formula	symmetry	case	method	remark	result	experimental value
CuInSn2O6	R3, no. 146	uniaxial strain ∥ [11-20]: -1%	DFT-r2SCAN	doubtful: the average over energy may be far from the value at the Fermi level itself, and can even change the other way	density of states within about 0.2 eV of the Fermi energy 0.683 states/eV per atom	-
Sr2In	P-62m, no. 189	-	WC	-	c44 16.50 GPa; Poisson's ratio νH in the Hill approximation 0.313; aggregate compressional wave velocity VP 3.076 km s⁻¹; transverse wave speed cT in a polycrystalline solid 1.604 km s⁻¹; Debye temperature derived from elastic moduli 158.6 K	-
Al7P6Sb	Cm, no. 8	P = 0.5 GPa	DFT-HSE06	-	calculated Eg^dir 1.189 eV	-
Ti2MoPd	P4/mmm, no. 123	-	optB88-vdW	-	volume 15.8 Å³/atom	-
HfNbGe2	P-6m2, no. 187	P = 5 GPa	DFT-HSE06	-	calculated bandgap 0.00 eV	-
C46H44N6O2	P-1, no. 2	-	rev-vdW-DF2	doubtful: it includes the strain energy of another functional's geometry	E_form -0.03 eV/atom	-
ZrPtSi	Pnma, no. 62	-	optPBE-vdW	-	volume 16.7 Å³/atom	volume = 16.17 Å³/atom (295 K, diffraction)
PbTeO3	P21/c	-	MS2	-	hole eff. mass (directional harmonic avg.) 1.409 m_0	-